DFT results

* zirconium monotelluride (P-6m2), uniaxial [0001] strain of +1.2%: r²SCAN a-axis lattice constant 3.788 Å, unit cell dimension c 3.915 Å, crystal density 7.471 g/cm3, ⟨d_NN⟩ 2.935 Å, minimum first-shell coordination distance d_min of Te 2.935 Å, longest Te bond length in the first coordination shell 2.935 Å; vs experiment: unstrained ZrTe (P-6m2): a = 3.763, c = 3.862 Å (diffraction)